PET-MAD-S 1.6 (machine-learned potential) predicts that ordered AlIn$_{0.5}$Ga$_{1.5}$AsN$_{2}$ (No. 1) has a heat of formation of -0.55 eV per atom.
PBEsol gives In4AlP4Sb (I-4) a calculated bandgap energy of 0.80 eV.
As measured, SnSSe (alloy, P-3m1) has a band gap of 1.59 eV (nanostructure, diffuse reflectance). revTPSS gives SnSSe (P3m1) a calculated bandgap energy of 0.66 eV.
PBE+D3(BJ) gives a (11$\bar{2}$0) slab of ordered CaCl$_{1.5}$Br$_{0.5}$ (No. 187) (film 9.4 angstroms in thickness) an electron affinity χ of 1.88 eV.